First-principles data

WVN₂ (Pmm2, No. 25) was studied in PBEsol, where its density of states within about 0.2 eV of the Fermi energy equals 0.459 states/eV per atom and its mean Fermi speed equals 3.979 10⁵ m/s.
Within PET-OMat-S (machine-learned potential), PbSnSeTe (R3m, No. 160) (-1.2% biaxial strain in the (0001) plane) is found to have a volume of 31.3 Å^3/atom.
Ir2Co3Ni (C2/m) was studied in PBEsol, where its shortest Ir–neighbor distance in the first coordination shell equals 2.492 Å and its maximum first-shell Ir–neighbour separation r_max equals 2.634 Å.
Pb₃ZrTi₂O₉ (Pmm2, No. 25) (+2% biaxial strain in the (001) plane) was studied in PBE, where its calculated smallest direct gap equals 2.316 eV.
RuNiAl₂ (P4/mmm, No. 123) (+1.6% uniaxial strain along [001], other dimensions held) was studied in PBE (remark: without LO-TO splitting), where its highest phonon wavenumber at q = 0 (without LO–TO splitting) equals 354 cm^-1.
Within PET-OMat-S (machine-learned potential), cubic Co₃O₄ (+0.8% biaxial strain in the (111) plane) is found to have a volume of 9.7 Å^3/atom. As measured, unstrained Co3O4 (Fd-3m) has a volume of 9.43 Å³/atom (296 K, diffraction).
ZrTiNbN₃ (Imm2, No. 44) (-1.5% uniaxial strain along [100]) was studied in PET-OMAD-S (machine-learned potential), where its volume equals 10.5 Å^3/atom.
Within r2SCAN+rVV10, GeBiGa₃Te₇ (P3m1, No. 156) (+1.5% biaxial strain in the (0001) plane, other dimensions held) is found to have an average nearest-neighbor distance of 2.858 Å, a shortest Ga–neighbor distance in the first coordination shell of 2.737 Å and a maximum first-shell Ga–neighbour separation r_max of 3.085 Å.
PbCd₂ZnSe₄ (P3m1, No. 156) (at 1.5 GPa) was studied in PET-OMAD-S (machine-learned potential), where its volume equals 27.8 Å^3/atom.
Y₃AlO₆ (Cm, No. 8) (-1.2% biaxial strain in the (001) plane) was studied in PBE, where its calculated smallest direct gap equals 4.140 eV.
Within r2SCAN, Sr2TiFeO6 (Fm-3m) is found to have a density of states within about 0.2 eV of the Fermi energy of 0.142 states/eV per atom, a spin polarization near E_F of 99.91 % and a largest local spin magnetic moment μ_spin of 3.264 μ_B.
WMoSe₂Te₂ (P3m1, No. 156) (at 0.5 GPa) was studied in PBE+D3(BJ), where its electron effective mass equals 0.45 m₀.
KGdSeTe (R3m, No. 160) (+0.75% biaxial strain in the (0001) plane) was studied in PBE, where its volume equals 33.7 Å^3/atom.
Within optB88-vdW, Si4C3Ge (Cm) (+2% uniaxial strain along [001]) is found to have a density of states within about 0.2 eV of the Fermi energy of 0.115 states/eV per atom.
Within PBE, CsLiTa₂O₆ (R3m, No. 160) is found to have a m_h* (harmonic average over directions) of 1.682 m₀.
rock-salt AgCl (Fm-3m) (+3% biaxial strain in the (110) plane) was studied in PBE, where its volume equals 22.4 Å^3/atom. Measurements on unstrained AgCl (Fm-3m) find a volume of 21.33 Å³/atom (diffraction).
InBN₂ (P3m1, No. 156) was studied in rev-vdW-DF2, where its m_h* (harmonic average over directions) equals 0.342 m₀.
SnZnO2 (Pm) was studied in r2SCAN+D3(BJ), where its lattice constant a equals 4.775 Å, its b-axis length equals 3.356 Å, its unit-cell edge length c equals 11.00 Å, its mass per unit volume equals 6.113 g/cm³, its average nearest-neighbor distance equals 2.055 Å and its angle between the a and c axes of the conventional cell equals 92.57 deg.
Within PBEsol, CoRu₂ (P3̄m1, No. 164) is found to have a mass per unit volume of 11.61 g/cm³, an average nearest-neighbor distance of 2.557 Å, a lattice constant a of 2.619 Å, a unit-cell edge length c of 6.285 Å and an average Ru-site bond length (3 nearest neighbors) of 2.557 Å.
Within r2SCAN, Hf₃Al₃C₅ (P6₃/mmc, No. 194) (-2% biaxial strain in the (0001) plane) is found to have a volume of 11.5 Å^3/atom.
Within HSE06@PBE, Ba₂BiTaO₆ (Pmm2, No. 25) is found to have a calculated smallest direct gap of 3.362 eV. Experimentally, Ba2BiTaO6 (R-3) has a band gap of 3.2 eV (film, 40 nm, optical absorption).
Ru₁₁Rh (Amm2, No. 38) was studied in r2SCAN, where its maximum first-shell Rh–neighbour separation r_max equals 2.731 Å.
tetragonal BaTiO3 (P4mm) was studied in HSE06, where its calculated smallest direct gap equals 3.550 eV. As measured, it has a smallest direct gap of 3.05 eV (298 K, optical absorption).
LaScO₃ (I4/mcm, No. 140) (at 10 GPa) was studied in PBEsol, where its relative change in volume ΔV/V_0 equals -5.218 %.
Ta3NbC4 (R-3m) (+3% biaxial strain in the (0001) plane) was studied in PET-MAD-S 1.6 (machine-learned potential), where its energy difference ΔE with respect to the unstrained lattice equals 23.05 meV atom⁻¹ and its avg. in-plane stress (+ = tension) equals 11.56 GPa.
Mn (Im3̄m, No. 229) was studied in RPBE (remark: not the ground state; doubtful: the cell isn't fully relaxed), where its volume equals 11.3 Å^3/atom. In experiments on Mn (I-43m), the volume is 12.21 Å³/atom (298 K, diffraction).
Na₂NiO₂ (Cmc2₁, No. 36) was studied in PBE+U (remark: doubtful: it includes the strain energy of another functional's geometry), where its total energy with respect to the P3̄m1 structure equals -175.0 meV atom⁻¹.
Within PBE, Ni8GeSi3 (Pm) (-3.6% uniaxial strain along [001], other dimensions held) is found to have an average nearest-neighbor distance of 2.287 Å, a shortest Ni–neighbor distance in the first coordination shell of 2.230 Å and a maximum first-shell Ni–neighbour separation r_max of 2.821 Å.
Within PET-OMat-S (machine-learned potential), NiAg3 (Pmm2) is found to have a bulk modulus K of 107 GPa.
Within PBE, Ga2AlSb3 (P3m1) is found to have a volume of 30.1 Å^3/atom.
hcp Li was studied in PBE (remark: without LO-TO splitting), where its highest phonon wavenumber at q = 0 (without LO–TO splitting) equals 314 cm^-1.
Co₄GeSi₃ (P2₁, No. 4) (at 2.5 GPa) was studied in PBE, where its lattice constant a equals 6.295 Å, its b-axis length equals 4.465 Å, its unit-cell edge length c equals 6.331 Å, its mass per unit volume equals 7.328 g/cm³, its average nearest-neighbor distance equals 2.325 Å and its shortest Co–neighbor distance in the first coordination shell equals 2.305 Å.